Computed values

* MnGa2SbO8 (Cmmm, orthorhombic), at 5 GPa: DFT-r2SCAN net magnetic moment μ 0.17 Bohr magnetons per atom
* chromium sulfide bromide (C2/m, monoclinic): rVV10 net magnetic moment μ 1.00 Bohr magnetons per atom [observed: CrSBr (orthorhombic layered van der Waals, Pmmn): saturation moment per atom = 0.9167 μB (single crystal, in a saturating field, magnetization)]
* Zn3FeS4 (I-42m, tetragonal): BLYP net magnetic moment μ 0.50 Bohr magnetons per atom
* Mn2Co2Ni3 (Cmmm, orthorhombic): DFT-HSE06 (remark: not the ground state) net magnetic moment μ 1.94 Bohr magnetons per atom
* NpRh2Ge2 (I4/mmm), +1.5% uniaxial strain along [001]: DFT-HSE06 net magnetic moment μ 0.85 Bohr magnetons per atom
* VCuCd2 (P4/mmm): DFT-r2SCAN (remark: not the ground state) net magnetic moment μ 0.72 Bohr magnetons per atom
* V2Pd3Pt3 (Fmmm, orthorhombic): LDA+SOC net magnetic moment μ 0.29 Bohr magnetons per atom
* FeAu3F7 (Cmmm): AM05 net magnetic moment μ 0.37 Bohr magnetons per atom
* TiCo2PtAl2 (Amm2, orthorhombic), on the lattice of TiCo2NiAl2: DFT-r2SCAN net magnetic moment μ 0.31 Bohr magnetons per atom
* Co5CuP (P4/mmm, tetragonal): DFT-r2SCAN net magnetic moment μ 1.07 Bohr magnetons per atom
* L21 MnCo2Ge, +1% biaxial strain in the (111) plane: rVV10 net magnetic moment μ 1.25 Bohr magnetons per atom [observed: unstrained MnCo2Ge (Fm-3m): saturation moment per atom = 1.33 μB (bulk)]
* GdLuO3 (P63/mmc, hexagonal), on the lattice of GdScO3: DFT-PBEsol net magnetic moment μ 1.40 Bohr magnetons per atom